DFT results

When Lu4Co4Tl3Ga (Pmm2) (double counting: fixed, kelvin: 600) is calculated with PBEsol+DMFT at 600 K with a fixed double counting, paramagnetic, the paramagnet's gap by DMFT is 0.0 eV, the mass enhancement by DMFT is 1.58, the electronic heat capacity coefficient γ by DMFT, per formula unit is 51.4 mJ/(mol K²), the paramagnet's largest lasting local moment along one axis by DMFT is 0.61 μB and the largest instantaneous local moment along one axis by DMFT is 1.52 μB.
When Mg3ScN3 (P3_1) is calculated with r²SCAN, the volume is 13.4 Å³/atom.
When CuSiO (P-1) is calculated with r²SCAN, the energy of formation is -1.45 eV/atom.
When Fe6Be6Al (R-3m) is calculated with r²SCAN, the shear modulus is 109 GPa and the Young's modulus is 261 GPa.
When BaHf5Sn3 (C2/m) is calculated with r²SCAN, the density is 9.80 g/cm³, the energy above competing phases is 93 meV/atom, the cohesive energy is 5.20 eV/atom and the states at Fermi level is 0.60 per eV per atom.
When SiB2O5 (Cmc2_1) is calculated with HSE, the calculated band gap is 8.43 eV.
We ran r²SCAN on orthorhombic MnNiGe (Pnma) and found that its gain of a spin spiral over the lowest collinear order is 0.0 meV per magnetic atom, its twist of the spin spiral is 0 ° per nm, its angle from collinear of the spiral's nearest spins that turn is 0.00 ° and its share of a twist's cost that competing couplings take away is 100 %.
We ran r²SCAN on Zr2SiN4 (Fd-3m) and found that its density is 5.36 g/cm³, its energy above competing phases is 314 meV/atom, its cohesive energy is 6.35 eV/atom and its states at Fermi level is 0.16 per eV per atom.
We ran r²SCAN on Y2Mg4C3Se (P-3m1) and found that its calculated band gap is 1.19 eV.
When Th2Fe2In (Cmmm) is calculated with r²SCAN, the net moment is 0.00 μB/atom.
When TcCo3 (P6_3/mmc) is calculated with r²SCAN, the energy of formation is 0.14 eV/atom.
We ran r²SCAN on YFeOs (Pnma) and found that its bulk modulus is 130 GPa.
When Y2MoO5 (C2/m) is calculated with r²SCAN, the energy of formation is -3.22 eV/atom.
We ran r²SCAN+rVV10 on AgBi2GaO5 (P4/nmm) and found that its energy of formation is -1.20 eV/atom.
We ran r²SCAN+DMFT at 600 K with a fixed double counting, paramagnetic on Nb7Mn4Pd2 (C2/m) (double counting: fixed, bands: r2scan, kelvin: 600) and found that its paramagnet's gap by DMFT is 0.0 eV, its paramagnet's largest lasting local moment along one axis by DMFT is 1.40 μB and its largest instantaneous local moment along one axis by DMFT is 2.47 μB.
When Ti11Co2NiC11 (P4/mmm) is calculated with r²SCAN, the volume is 10.3 Å³/atom.
When kyanite (Al2SiO5) (P-1) is calculated with HSE, the net moment is 0.00 μB/atom.
We ran r²SCAN+rVV10 on Zr2SnO6 (P-1) and found that its density is 6.20 g/cm³, its energy above competing phases is 52 meV/atom and its cohesive energy is 6.75 eV/atom.
When Ti3O5 (Cmcm) is calculated with HSE, the energy of formation is -3.13 eV/atom. In experiments on Ti3O5 (C2/m), the formation enthalpy is -2457.2 kJ/mol, or -3.1834 eV/atom (298 K).
We ran r²SCAN on TcNiSi2 (P21) and found that its energy of formation is -0.47 eV/atom.
When In2Tc2O7 (Fd-3m) is calculated with HSE, the calculated least direct gap is 1.74 eV.
When Cu2TaO4 (P4122) is calculated with r²SCAN, the largest atomic moment is 0.48 μB, the magnetisation is 0.15 T, the size of the spin polarisation at Fermi level is 100 % and the lead of parallel spins over the best other order is 6 meV per magnetic atom.
We ran r²SCAN on TaNbSi2N6 (P3m1) and found that its net moment is 0.00 μB/atom.
When Ba2CuInS4 (P21) is calculated with r²SCAN, the volume is 28.2 Å³/atom.
We ran r²SCAN+rVV10 on Fe4S3 (I4/mmm) and found that its calculated band gap is 0.00 eV.
When V2MoO8 (Pmmn) is calculated with r²SCAN+rVV10, the energy of formation is -2.32 eV/atom.
We ran r²SCAN on MnGa4 (Im-3m) and found that its largest atomic moment is 1.90 μB, its magnetisation is 0.00 T, its size of the spin polarisation at Fermi level is 0.00 % and its lead of parallel spins over the best other order is -148 meV per magnetic atom. As measured, it has an ordered moment of 0.8 μB (for Mn, at 1.5 K, by neutron powder diffraction, on a polycrystal).
When Sn2VO3(BO3) (P-1) is calculated with r²SCAN+rVV10, the calculated band gap is 0.08 eV.
We ran r²SCAN on Ca3LaMnBi5 (Pmm2) and found that its energy of formation is -0.78 eV/atom.
When IrTeF7 (P21/m) is calculated with r²SCAN+rVV10, the net moment is 0.00 μB/atom.
We ran r²SCAN+rVV10 on Nb3S4 (R-3) and found that its mean voltage with Li down to 0.05 V is 1.12 V, its capacity for Li down to 0.05 V is 527 mAh/g and its change of volume with Li down to 0.05 V is 59 %.
We ran r²SCAN+U on CeTm2O4 (C2/m) and found that its volume is 15.3 Å³/atom.